DFT-r2SCAN predicts that BeZnSi2P4 (space group I-4) has an ordinary index of refraction no (E ⊥ c) of 3.012 and a refractive index for light polarized along the c axis of 3.042. DFT-r2SCAN predicts that Bi2STe2 (space group R3m) has an ordinary index of refraction no (E ⊥ c) of 4.758 and a refractive index for light polarized along the c axis of 3.703. DFT-r2SCAN predicts that Li2GeO3 (lithium metagermanate) (space group Cmc21) has a n (E ∥ a) of 1.680, a refractive index for polarisation parallel to the b-axis of 1.679 and a refractive index for light polarized along the c axis of 1.715. Experimentally, it has a refractive index of 1.7 (at 589 nm) and a refractive index of 1.73 (orthorhombic, at 589 nm). DFT-r2SCAN predicts that 27R-silicon carbide (space group R3m) has an ordinary index of refraction no (E ⊥ c) of 2.557 and a refractive index for light polarized along the c axis of 2.603. Experiment gives SiC (P63mc) a refractive index of 2.648 (at 546.1 nm, in the basal plane, minimum deviation). Experiment gives SiC (moissanite, P63mc) a refractive index of 2.654 (single crystal, at 755 nm, along c). DFT-r2SCAN gives NbO12P3Zr (space group R3c) an ordinary index of refraction no (E ⊥ c) of 1.782 and a refractive index for light polarized along the c axis of 1.746. r²SCAN and r²SCAN+rVV10 gives AlBa2LaS5 (space group Cmc21) a n (E ∥ a) of 2.256, a refractive index for polarisation parallel to the b-axis of 2.201 and a refractive index for light polarized along the c axis of 2.168. DFT-r2SCAN gives O6PdSrTe (space group P312) an ordinary index of refraction no (E ⊥ c) of 2.262 and a refractive index for light polarized along the c axis of 1.774. r²SCAN and r²SCAN+rVV10 predicts that AlInSe6Zn3 (space group R3) has an ordinary index of refraction no (E ⊥ c) of 2.489 and a refractive index for light polarized along the c axis of 2.521. DFT-r2SCAN predicts that BeMgS2 (space group I-42d) has an ordinary index of refraction no (E ⊥ c) of 2.089 and a refractive index for light polarized along the c axis of 2.086. r²SCAN and r²SCAN+rVV10 gives 4H-cadmium bromide an ordinary index of refraction no (E ⊥ c) of 2.014 and a refractive index for light polarized along the c axis of 1.858. Experimentally, CdBr2 (R-3m) has a refractive index of 1.866 (at 589 nm, least principal value) and a refractive index of 2.027 (at 589 nm, middle principal value). DFT-r2SCAN gives AlGaMgO4 (space group P4122) an ordinary index of refraction no (E ⊥ c) of 1.800 and a refractive index for light polarized along the c axis of 1.800. DFT-r2SCAN gives Ag4Se4Ti (space group I-42m) an ordinary index of refraction no (E ⊥ c) of 2.820 and a refractive index for light polarized along the c axis of 2.764. r²SCAN and r²SCAN+rVV10 gives plumboselite (O5Pb3Se) (space group Cmc21) a n (E ∥ a) of 2.281, a refractive index for polarisation parallel to the b-axis of 2.241 and a refractive index for light polarized along the c axis of 2.209. r²SCAN and r²SCAN+rVV10 gives GaPS2Se2 (space group P1) a n for E ∥ (θ = 65° from z, φ = −91° from x) of 2.406, a n for E ∥ (θ = 76° from z, φ = 6° from x) of 2.435 and a n for E ∥ (θ = 29° from z, φ = 123° from x) of 2.515. DFT-r2SCAN predicts that Al2MgSe2Te2 (space group C2) has a n for E ∥ (θ = 38° from z, φ = 0° from x) of 2.376, a n for E ∥ (θ = 52° from z, φ = 180° from x) of 2.389 and a refractive index for polarisation parallel to the b-axis of 2.394. DFT-r2SCAN predicts that W2TeSe3 (space group P3m1) has an ordinary index of refraction no (E ⊥ c) of 3.937 and a refractive index for light polarized along the c axis of 2.606. DFT-r2SCAN predicts that H4MgSr (space group Cmc21) has a n (E ∥ a) of 1.957, a refractive index for polarisation parallel to the b-axis of 1.954 and a refractive index for light polarized along the c axis of 1.937. DFT-r2SCAN predicts that Au2O10Se3 (space group Cmc21) has a n (E ∥ a) of 2.056, a refractive index for polarisation parallel to the b-axis of 2.331 and a refractive index for light polarized along the c axis of 1.843. DFT-r2SCAN predicts that BaCa2WN4 (space group Pmn21) has a n (E ∥ a) of 2.220, a refractive index for polarisation parallel to the b-axis of 2.175 and a refractive index for light polarized along the c axis of 2.198. DFT-r2SCAN predicts that As3PRu2 (space group Pm) has a refractive index for polarisation parallel to the b-axis of 4.045, a n for E ∥ (θ = 85° from z, φ = 0° from x) of 4.409 and a n for E ∥ (θ = 5° from z, φ = 180° from x) of 4.702. DFT-r2SCAN predicts that Sb3AsS6 (space group Pmc21) has a n (E ∥ a) of 3.850, a refractive index for polarisation parallel to the b-axis of 3.439 and a refractive index for light polarized along the c axis of 2.797. DFT-r2SCAN predicts that Ba2(TeO2)(TeO3) (space group Pm) has a n for E ∥ (θ = 8° from z, φ = 180° from x) of 1.911, a refractive index for polarisation parallel to the b-axis of 1.999 and a n for E ∥ (θ = 82° from z, φ = 0° from x) of 2.025. r²SCAN and r²SCAN+rVV10 predicts that CdZnTe2 (space group R3m) has an ordinary index of refraction no (E ⊥ c) of 2.778 and a refractive index for light polarized along the c axis of 2.792. DFT-r2SCAN predicts that Ca2MgCrN4 (space group Pmn21) has a n (E ∥ a) of 2.409, a refractive index for polarisation parallel to the b-axis of 2.277 and a refractive index for light polarized along the c axis of 2.306.